Computed values

1. trigonal NaLiSiH6 (P-31c): r2SCAN meta-GGA volume 9.7 A^3/atom
2. rhombohedral CsMgH3 (R-3m): G0W0 from r2SCAN smallest direct energy gap from single-shot GW with r²SCAN orbitals and eigenvalues 5.71 eV, energy of the minimum direct gap above E_g in r²SCAN-based G₀W₀ 0.57 eV
3. tetragonal LaPt4B4 (P42/n): r2SCAN meta-GGA volume 13.8 A^3/atom
4. tetragonal LiAlS2 (P41212): r2SCAN+rVV10 formation energy per atom -1.44 eV/atom
5. La3Ga4Cl (I4/mcm): DFT (PBE) magnetic moment 0.00 μB per atom
6. cubic Os2VGa (Fm-3m): r2SCAN meta-GGA ρ_calc 15.29 g/cm3, energy relative to competing phases -31 meV per atom, cohesive energy 6.25 eV/atom, DOS at the Fermi level 0.17 per eV per atom
7. orthorhombic LuFe2Si2 (Pbcm): r2SCAN meta-GGA formation energy per atom -0.51 eV/atom
8. triclinic CuCrCl4 (P1): r2SCAN meta-GGA formation energy per atom -1.03 eV/atom
9. rhombohedral V3N2 (R-3): DFT (PBE) B_0 251 GPa
10. tetragonal BeGa2Se4 (I-4): r2SCAN+rVV10 formation energy per atom -0.78 eV/atom
11. tetragonal MnPtO4 (I41md): DFT (PBEsol) stabilization energy of the best altermagnetic state over the best non-altermagnetic state 26.3 meV per magnetic atom, average AM spin splitting 0.097 eV, largest altermagnetic band splitting 0.95 eV, transport spin polarization for the optimal current direction 51 %
12. rhombohedral Fe8P (R-3), transition: Curie: PBE force theorem, Monte Carlo Curie temperature from the magnetic force theorem 1159 K
13. tetragonal ZrNCl (P4/nmm): r2SCAN+rVV10 formation energy per atom -1.99 eV/atom
14. trigonal Ti6Sn2N (P-3m1): DFT (PBEsol) ρ_calc 6.32 g/cm3, DOS at the Fermi level 1.01 per eV per atom
15. hexagonal Zr3Os3AlSi2 (P-62m): r2SCAN meta-GGA ρ_calc 10.58 g/cm3, energy relative to competing phases -12 meV per atom, cohesive energy 6.87 eV/atom, DOS at the Fermi level 0.29 per eV per atom
16. cubic HfAuGa (F-43m): r2SCAN meta-GGA ρ_calc 12.32 g/cm3, energy relative to competing phases -23 meV per atom, cohesive energy 4.80 eV/atom
17. CaSm3C (R3m): r2SCAN meta-GGA volume 30.3 A^3/atom
18. monoclinic Sn2P2SeS5 (Pc): r2SCAN meta-GGA ρ_calc 3.55 g/cm3, energy relative to competing phases 6 meV per atom, cohesive energy 3.45 eV/atom
19. cubic RuBe (Pm-3m): DFT (PBE) volume 10.8 A^3/atom
20. monoclinic TlAgCd2Se4 (Cm): HSE06 hybrid DFT calculated minimum direct band gap 0.09 eV
21. Cs2NiPdF6 (R3m): r2SCAN+U ρ_calc 5.35 g/cm3, energy relative to competing phases 5 meV per atom
22. Cs2MgFe(CN)6 (Fm-3m), no spin: r2SCAN+rVV10 G 18 GPa, Young modulus 49 GPa
23. AgMn2O4 (Imma): r2SCAN+U ρ_calc 5.78 g/cm3, energy relative to competing phases 72 meV per atom
24. tetragonal BaAuTl3 (I4mm): DFT (PBE) formation energy per atom -0.33 eV/atom
25. monoclinic K3TlO3 (C2/m): an optimally tuned hybrid (PBE-based, with a spin-orbit correction) offset of the lowest direct gap above the band gap, calculated with the optimally tuned hybrid 0.00 eV
26. NaNi2AlO6 (Cm), no spin: r2SCAN+rVV10 volume 9.9 A^3/atom
27. orthorhombic CsYCdSe3 (Cmcm): r2SCAN+rVV10 volume 31.1 A^3/atom; vs experiment: volume = 30.91 Å³/atom (153 K, diffraction)
28. SrCa3Pb2 (Pn-3m): r2SCAN meta-GGA magnetic moment 0.00 μB per atom
29. tetragonal Cs2ZnMnF6 (P4/mmm): r2SCAN meta-GGA ρ_calc 5.33 g/cm3, energy relative to competing phases 17 meV per atom, cohesive energy 4.00 eV/atom
30. monoclinic RbMnO2 (P21/m): r2SCAN+rVV10 formation energy per atom -1.96 eV/atom
31. rhombohedral KPF6 (R-3m): r2SCAN0 magnetic moment 0.00 μB per atom
32. rhombohedral PbMgF6 (R-3): DFT (PBE) volume 15.4 A^3/atom; vs experiment: volume = 13.88 Å³/atom (diffraction)